DFT results

crystal	symmetry	system	functional	remark	result	experimental value
Cu₃Co₃NbTa	P6̄m2	+2.4% equibiaxial strain in (112̄0)	LDA	-	density of states within about 0.2 eV of the Fermi energy 0.806 states/eV per atom	-
Ga₂In₂As₃F₃	R3	-	PBE	-	density of states within about 0.2 eV of the Fermi energy 0.197 states/eV per atom	-
beta-Sn	I41/amd	+1% biaxial strain in the (110) plane, other dimensions held	PBEsol	-	density of states within about 0.2 eV of the Fermi energy 0.485 states/eV per atom; average Fermi velocity 12.61 10⁵ m/s; strain energy 2.137 meV atom⁻¹; mean in-plane stress (negative in compression) 1.241 GPa	-
rock-salt vanadium(IV) carbide	Fm3̄m	-	PBE	-	density of states within about 0.2 eV of the Fermi energy 0.573 states/eV per atom; average Fermi velocity 4.611 10⁵ m/s	-
ZnPtNbY	Pm	-	PBE	-	density of states within about 0.2 eV of the Fermi energy 0.896 states/eV per atom; average Fermi velocity 2.486 10⁵ m/s	-
Cu3Zn	R-3m	-	MS2	-	density of states within about 0.2 eV of the Fermi energy 0.273 states/eV per atom; average Fermi velocity 10.45 10⁵ m/s	-
yttrium(II) oxide (YO)	F4̄3m	-2% equibiaxial strain in (110)	SCAN	-	density of states within about 0.2 eV of the Fermi energy 0.726 states/eV per atom; average Fermi velocity 4.024 10⁵ m/s	-
PdAu2In3	R3m	at 4 GPa	PBEsol	-	density of states within about 0.2 eV of the Fermi energy 0.383 states/eV per atom	-
LaNdBr₄	-	freestanding sheet, +1.5% equibiaxial in-plane strain	RPBE	-	density of states within about 0.2 eV of the Fermi energy 0.300 states/eV per atom; spin polarization near E_F 62.26 %; maximum atom-resolved spin moment 4.104 μ_B	-
TaTiS₂Te₂	P6̄m2	P = 1 GPa	LDA	-	density of states within about 0.2 eV of the Fermi energy 0.754 states/eV per atom	-
MoPtSe₄	P3m1	-	GFN1-xTB (tight binding)	doubtful: it relaxed to a cell whose proportions differ from the given one's by over 8%	density of states within about 0.2 eV of the Fermi energy 0.487 states/eV per atom	-
α-Zr	P63/mmc	-	optB88-vdW	-	density of states within about 0.2 eV of the Fermi energy 1.167 states/eV per atom	-
copper thiogallate (CuGaS₂)	R3̄m	-1.5% equibiaxial strain in (0001)	PBEsol	-	density of states within about 0.2 eV of the Fermi energy 0.377 states/eV per atom; average Fermi velocity 4.349 10⁵ m/s; strain energy 4.318 meV atom⁻¹; mean in-plane stress (negative in compression) -2.932 GPa	-
Cr₂FeS₂Se₂	C2/m	+0.8% equibiaxial strain in (001)	vdW-DF-C09	-	density of states within about 0.2 eV of the Fermi energy 0.548 states/eV per atom; spin polarization near E_F 84.92 %; maximum atom-resolved spin moment 3.024 μ_B	-
OsTi	Pm3̄m	cell parameters taken from HfOs	PBE	-	density of states within about 0.2 eV of the Fermi energy 0.196 states/eV per atom; average Fermi velocity 6.103 10⁵ m/s; free-carrier plasma energy averaged over all directions 3.463 eV; directionally averaged resistivity–mean free path product 26.80 10⁻¹⁶ Ω m²	-
Al₂CaSrO₆	P4/mmm	-	r2SCAN	-	density of states within about 0.2 eV of the Fermi energy 0.608 states/eV per atom	-
NiFeB₂	Pmn2₁	+2% equibiaxial strain in (001)	rev-vdW-DF2	doubtful	density of states within about 0.2 eV of the Fermi energy 0.280 states/eV per atom	-
Zr₂S₃Te	P3m1	cell parameters taken from Mo₂S₃Te	r²SCAN+rVV10	-	density of states within about 0.2 eV of the Fermi energy 0.790 states/eV per atom	-
AuAg2In	Fm-3m	at 3 GPa	WC	-	density of states within about 0.2 eV of the Fermi energy 0.252 states/eV per atom; average Fermi velocity 13.95 10⁵ m/s	-
NbZrSi₂	Pmmm	-	PBE	-	density of states within about 0.2 eV of the Fermi energy 0.563 states/eV per atom; average Fermi velocity 5.219 10⁵ m/s	-
PtIrSi₂	Pmn2₁	-0.5% uniaxial deformation along [100]	r2SCAN	-	density of states within about 0.2 eV of the Fermi energy 0.121 states/eV per atom; strain energy 0.279 meV atom⁻¹; axial stress under uniaxial loading (tensile positive) -1.237 GPa	-
CuSc2PbO6	P-6m2	-	PBE	-	density of states within about 0.2 eV of the Fermi energy 0.310 states/eV per atom; spin polarization near E_F 31.55 %; maximum atom-resolved spin moment 0.154 μ_B	-
CuGaO2	P4mm	-	LDA	-	density of states within about 0.2 eV of the Fermi energy 0.351 states/eV per atom; average Fermi velocity 5.226 10⁵ m/s	-
TiNiLi₂S₄	P2/m	-	PBE	-	density of states within about 0.2 eV of the Fermi energy 0.516 states/eV per atom; spin polarization near E_F -22.59 %; maximum atom-resolved spin moment 0.356 μ_B	-
rock-salt lutetium monosulfide	-	-	PBEsol	-	density of states within about 0.2 eV of the Fermi energy 0.407 states/eV per atom; average Fermi velocity 9.477 10⁵ m/s	-
tantalum digermanide (TaGe₂)	P6₂22	+0.75% equibiaxial strain in (0001)	PBEsol	-	density of states within about 0.2 eV of the Fermi energy 0.377 states/eV per atom; strain energy 1.878 meV atom⁻¹; mean in-plane stress (negative in compression) 2.669 GPa	-
NbTi₃Si₂Ge₂	Pmmm	P = 16 GPa	r2SCAN	-	density of states within about 0.2 eV of the Fermi energy 0.515 states/eV per atom	-
ζ′-GaAg₂	-	+1% biaxial strain in (0001), no Poisson relaxation	PBE	doubtful	density of states within about 0.2 eV of the Fermi energy 0.301 states/eV per atom	-
molybdenum diarsenide (MoAs₂)	I4/mmm	-	vdW-DF-C09	-	density of states within about 0.2 eV of the Fermi energy 0.701 states/eV per atom	-
V₄ZrN₅	I4/mmm	-	LDA	-	density of states within about 0.2 eV of the Fermi energy 0.653 states/eV per atom	-
L12 GaFe₃	-	+1.5% uniaxial deformation along [001]	WC	-	density of states within about 0.2 eV of the Fermi energy 0.541 states/eV per atom; average Fermi velocity 2.626 10⁵ m/s; spin polarization near E_F -4.07 %; maximum atom-resolved spin moment 2.334 μ_B	unstrained GaFe3 (Fm-3m): ordered moment = 2.5 μB (for Fe)
CdAuGe₈	Cmmm	-	r2SCAN	doubtful	density of states within about 0.2 eV of the Fermi energy 0.313 states/eV per atom	-